First-principles data

According to DFT (LDA), HfSeH2 in R3m (remark: without LO-TO splitting) has a highest optical phonon frequency at Γ of 1429 cm⁻¹.
At the DFT-PBEsol level, ordered In$_{0.2}$Ga$_{0.8}$Sb in R3m, No. 160 (+2.4% biaxial strain in the (0001) plane, other dimensions held) (remark: without LO-TO splitting) shows a highest optical phonon frequency at Γ of 203 cm⁻¹.
According to TASK, stannite-type CuZn$_2$InS$_4$ (+1.6% uniaxial strain along [110]) has a computed minimum direct energy gap of 1.807 eV.
According to DFT (r2SCAN), CuAl$_5$ in P$\bar{3}$m1, No. 164 has an electrical resistivity at 300 K of 5.9 uOhm cm.
At the DFT (r2SCAN) level, MgYNi$_4$ in F$\bar{4}$3m, No. 216 shows a formation enthalpy of -0.34 eV/atom.
At the DFT (r2SCAN) level, Cs$_2$Sr$_2$PAs in P4mm, No. 99 shows a mean atomic volume of 40.3 Å³/atom.
According to DFT (r2SCAN), delafossite PtCoO$_2$ (+2.25% shear strain between [0001] and [11-20]) has an electrical resistivity at 300 K of 3.5 uOhm cm. When unstrained PtCoO2 (R-3m) is measured, the resistivity is 1.82 μΩ cm (in the basal plane, 295 K, ion-beam-patterned bars).
At the DFT-PBEsol level, yttrium orthoaluminate in Imma, No. 74 shows a compression modulus of 199 GPa. As measured, YAlO3 (GdFeO3-type perovskite, Pnma) has a bulk modulus of 192 GPa (isothermal, from high-pressure compression).
At the PET-OMat-S (machine-learned potential) level, YZn3Ga4 in P4/mmm shows a G$_{VRH}$ of 23.37 GPa, a Young's modulus (Voigt–Reuss–Hill average) of 62.45 GPa, a stiffness matrix element C11 of 87.91 GPa, a stiffness matrix element C12 of 39.55 GPa, a stiffness matrix element C13 of 54.46 GPa and a stiffness matrix element C33 of 109.4 GPa.
At the DFT (LDA) level, MgCuNiAl in F$\bar{4}$3m, No. 216 shows a mean atomic volume of 12.7 Å³/atom.
According to DFT (r2SCAN), VRu$_2$Zn in Fm$\bar{3}$m, No. 225 (at 10 GPa) has a lowest q = 0 optical phonon frequency ν$_{opt}$ (minus sign if imaginary) of 187.2 cm⁻¹.
According to HSE06+D3, osmium(VIII) oxide in I$\bar{4}$2m, No. 121 (at 6 GPa) has a mean atomic volume of 13.2 Å³/atom. In experiments on OsO4 (C2) at ambient pressure, the volume is 16.43 Å³/atom (diffraction).
According to r²SCAN+SOC, Mg$_2$AuSn in P4/mmm, No. 123 has a formation enthalpy of -0.36 eV/atom.
According to rMS-RPBEl, InBP$_2$ in R3m, No. 160 has a computed E$_{gap}$ of 0.24 eV.
According to SevenNet-l3i5 (machine-learned potential), PtCu$_5$ in P2/m, No. 10 has a largest normal-mode wavenumber at the simulation cell's Brillouin-zone center of 252.8 cm⁻¹.
According to BEEF-vdW, molybdenum diselenide in Pa$\bar{3}$, No. 205 has a formation enthalpy of -0.14 eV/atom. When MoSe2 (P63/mmc) is measured, the formation enthalpy is -0.8098 eV/atom (298 K, fluorine combustion calorimetry).
At the DFT-PBEsol level, spinel CdIn2O4 in Fd-3m (remark: without LO-TO splitting) shows a highest optical phonon frequency at Γ of 581 cm⁻¹.
At the DFT-PBEsol level, NbCoMo4 in Cmm2 (on the lattice of NbWMo4) shows a lowest q = 0 optical phonon frequency ν$_{opt}$ (minus sign if imaginary) of -76.43 cm⁻¹.
According to SevenNet-l3i5 (machine-learned potential), KAgAlF$_6$ in C2, No. 5 (remark: doubtful) has a G$_{VRH}$ of 12.37 GPa, a Young's modulus (Voigt–Reuss–Hill average) of 32.80 GPa, a Hill-averaged Poisson ratio of 0.326, a speed of sound (longitudinal, polycrystalline) of 3.878 km s⁻¹, an isotropic aggregate V$_S$ of 1.971 km s⁻¹ and a Debye temperature from elastic constants of 257.3 K.
At the BEEF-vdW level, kesterite Cu$_2$ZnGeTe$_4$ (-0.5% biaxial strain in the (110) plane) shows a mean atomic volume of 28.7 Å³/atom.
According to rev-vdW-DF2, Li$_3$Tl in Fm$\bar{3}$m, No. 225 has a mean atomic volume of 18.6 Å³/atom. Experiment gives it a volume of 18.55 Å³/atom (diffraction).
At the hybrid DFT (HSE06) level, Mg$_3$Cu$_2$In in P4/mmm, No. 123 shows a lowest q = 0 optical phonon frequency ν$_{opt}$ (minus sign if imaginary) of 66.51 cm⁻¹.
At the PBEsol+DMFT level, VNiPt$_2$ in P4/mmm, No. 123 shows a largest local d moment surviving at long times in the paramagnet of 1.077 μB, a largest unscreened (instantaneous) d-shell local moment of 2.097 μB and a quasiparticle mass enhancement factor m*/m$_b$ of 1.912.
According to HSE03, Dy$_2$O$_2$Se in P$\bar{3}$m1, No. 164 has a net spin moment of 2.00 μB per atom.